With r²SCAN, we obtain for the V_N (q = 0) defect (site 2 of 3) in C2N3Nb3Ta2 [#156] (supercell size: 40 atoms, reference: pure elements) a formation energy of 4.0 eV.
With PET-OMat-S (machine-learned potential), we obtain for V substituting for Pt (next to 5 S and 1 Se) in Pt4S3Se3Te2 [P1] (1 in 8) (remark: doubtful: it includes the strain energy of another functional's geometry) a substitution energy of -0.7 eV.
Calculations on F6SnSr(001) [#225] (t_film = 4.4 Å) with SCAN+rVV10 yield an ionization energy of 9.1 eV.
Calculations on the Sb_Ti (q = 0) defect in As2Sb2TiZr3 [#156] (32-atom simulation cell) with r²SCAN yield a mean outward shift of the defect site's first shell of neighbours of 0.116 Å and a largest shift of a host atom of 0.228 Å.
With r²SCAN+D3(BJ), we obtain for the Cl_O defect (next to 2 Ag) in AgBa2O3 [#71] (1/15 substitution) (remark: doubtful: it includes the strain energy of another functional's geometry) a substitution energy of 1.3 eV.
Calculations on GaPd2Y(100) [#62] (t_film = 10.9 Å) with r²SCAN+D3(BJ)-ATM yield a surface energy of 1.8 J/m².
With MS-PBEl, we obtain for the Si_Pt (q = 0) defect (12-fold site) in Pt3Si2Sr [#194] (36-atom simulation cell) (remark: doubtful) a density of states within about 0.4 eV of the Fermi level of 0.359 states/eV per atom.
Calculations on O7Sb2Si2 [#12] with PBEsol (remark: doubtful: it relaxed to a cell whose proportions differ from the given one's by over 8%) yield a volume of 13 Å³ per atom.
Calculations on CoGe3Ni3Zr2 [#38] with PBEsol yield a volume of 14 Å³ per atom.
With HSE06, we obtain for the Cd_Ga defect (2-fold site) in Ga9Ni2Sr [#191] (1/18 substitution) (remark: doubtful: the cell's symmetry or starting geometry may have kept it from a lower structure) a substitution energy of 0.6 eV.
Calculations on the Y_In defect (site 1 of 2) in epsilon-indium(II) selenide (dopant: Y, 25%) with r²SCAN0 (remark: doubtful: the cells may differ in a second way, such as a distortion that only some of them made, so their differences needn't come from the stated change) yield a calculated widest gap near the Fermi level of 2.016 eV and a calculated gap between filled and empty levels of 2.016 eV. Experiment gives undoped InSe (P-6m2) a band gap of 1.31 eV (4 K, near-band-edge photoluminescence peak).
Calculations on Ga3Nb4Ta(101) [#140] (t_film = 11.3 Å) with PBEsol yield a work function of 4.1 eV.